First-principles data

crystal; symmetry; system; method; remark; result; experiment
TiTaCo8Cu2; R3m; -1% uniaxial strain along [0001]; PBE; doubtful; net magnetization 0.50 μB/atom; -
Sr2CaMoO6; Fm-3m, #225; at p = 6 GPa; PBEsol; -; atomic volume 13.3 Å^3/atom; Sr2CaMoO6 (P21/c) at ambient pressure: volume 13.79 Å³/atom (diffraction)